Pd2Ni12Ge7 [P-6] by r²SCAN => a-axis length 10.02 Å, unit-cell parameter c 2.955 Å
IrRhZnSi [F-43m, No. 216], neutral Zn antisite on the Si site (ZnSi), supercell size: 64 atoms, reference: pure elements by SevenNet-0 (machine-learned potential) => defect formation energy 0.7 eV
Mn2PtNi6 [C2/m, No. 12] by PBEsol => average nearest-neighbor distance around Mn (CN = 12) 2.530 Å
M-fergusonite samarium niobate by r²SCAN => max. atomic spin moment ms 4.930 μ_B
Hf5C4N [I4/m, No. 87], (100) facet, 10.9 Å thick by HSE06 => D(E) averaged from about 0.2 eV below to about 0.2 eV above EF 0.099 states/eV per atom
Sc3Pd2Cu [P4/mmm], (110) surface, 9.2 Å film by PBEsol => surface formation energy 1.4 J/m2
Mg2PdGa8 [P4/mmm, No. 123], neutral Ga-site vacancy (VGa) (site 2 of 3), supercell size: 33 atoms, reference: pure elements by r²SCAN => defect formation energy 0.4 eV
MgAl2Se3S [Cm, No. 8] by PBEsol => incompressibility 40 GPa
CoAuCu4Sn6 [C2/m, No. 12], (100) facet, 6.2 Å thick by SevenNet-0 (machine-learned potential) => surface formation energy 0.8 J/m2
Rh4Co [I4/m], (110) surface, 4.2 Å film by HSE06 (remark: doubtful: it includes the strain energy of another functional's geometry) => surface formation energy 2.2 J/m2
TiCoPtGa, (100) surface slab, roughly 10 Å in thickness, outermost Ga sites occupied by In by HISS => D(E) averaged from about 0.2 eV below to about 0.2 eV above EF 0.451 states/eV per atom
strontium tungstate [C2/c, No. 15], Si dopant on a W site (SiW), substituted fraction x = 1/4 by r²SCAN (remark: doubtful) => substitution energy E_sub 3.6 eV
Hf2Ti2MoIr3 [F222, No. 22] by r²SCAN => D(E) averaged from about 0.4 eV below to about 0.4 eV above EF 0.495 states/eV per atom, mixing enthalpy with respect to I4/mmm Ti4MoIr3 and I4/mmm Hf4MoIr3 32.41 meV atom⁻¹
Fe4PtPd [F-43m, No. 216], Cr dopant on a Fe site (CrFe), substituted fraction x = 1/16 by r²SCAN (remark: doubtful) => substitution energy E_sub 0.4 eV
AgCu2Al [P4mm, No. 99], neutral Cu-site vacancy (VCu) (9-fold site), supercell of 32 atoms by r²SCAN => mean outward relaxation of the nearest neighbours around the defect -0.079 Å, largest atomic shift in the host crystal 0.150 Å
PNO [I212121], neutral O interstitial, 48-atom cell by DD-RSH-CAM => calculated maximum gap around the Fermi energy 8.770 eV, calculated E_LUMO − E_HOMO 8.770 eV
ZrW2O8, N substituting for O (1-fold site) in a sheet, 1 in 24 by r²SCAN => net spin magnetization integrated over the cell 1 μ_B, max. atomic spin moment ms 0.601 μ_B
ZrVAg [P4/nmm, No. 129], (110) facet, 8.6 Å thick by HSE06 (remark: doubtful: it includes the strain energy of another functional's geometry) => surface formation energy 1.7 J/m2
VWAl [P3m1], (11-20) surface, 10.8 Å film by PBEsol => surface formation energy 2.7 J/m2
ZrP2O6F2 [P-3m1, No. 164] by PBEsol => average electron effective mass 1.02 m₀
indium tantalate [C2/m, No. 12], (001) facet, 13.2 Å thick by HSEsol => calculated bandgap energy 3.9 eV
SrNi2Si2 [I4/mmm, No. 139], neutral Ni-site vacancy (VNi), supercell size: 25 atoms, reference: pure elements by r²SCAN => defect formation energy 1.5 eV
VNbO4 [I41/a, No. 88], (001) facet, 12.6 Å thick by HSE06 => EA 3.9 eV
Ba2CN2Br2 [C2/m, No. 12], (010) facet, 9.2 Å thick by HSEsol => calculated direct gap Eg,dir 4.097 eV
plutonium triiodide [Cmcm, No. 63], atomically thin sheet, 1-layer slab by rVV10 => energy of cleavage 0.3 J/m2
CuGaSn3O8 [Cm, No. 8], neutral Sn-site vacancy (VSn) (site 2 of 2), supercell size: 26 atoms, reference: pure elements by MACE-MPA-0 (machine-learned potential) => defect formation energy 5.7 eV
L1₂-ordered Pd3Ag by PBEsol => calculated bandgap energy 0.0 eV
β-lithium orthotantalate, Ru dopant on a Ta site (RuTa), substituted fraction x = 1/4 by HSE06 => calculated maximum gap around the Fermi energy 3.149 eV, calculated E_LUMO − E_HOMO 3.149 eV, net spin magnetization integrated over the cell 3 μ_B; vs observed: undoped Li3TaO4 (C2/c): smallest direct gap = 4.85 eV (diffuse reflectance)
IrPTe [Pmn21], (010) surface, 9.8 Å film by r²SCAN => mean nearest-neighbor separation 2.420 Å, vertical distance between the film's topmost and bottommost nuclei 9.462 Å, shortest interatomic distance 2.303 Å
Rb2Mo3As3 [P-6m2, No. 187], neutral Mo-site vacancy (VMo) (site 2 of 2), supercell size: 32 atoms, reference: pure elements by HSE06 (remark: doubtful: it includes the strain energy of another functional's geometry) => defect formation energy 2.0 eV
CaCuAl [Pnma, No. 62], (100) facet, 14.0 Å thick by WC (remark: doubtful: it includes the strain energy of another functional's geometry) => surface formation energy 1.3 J/m2
MgYAuAg [F-43m, No. 216], (110) facet, 4.9 Å thick by PBEsol => surface formation energy 1.1 J/m2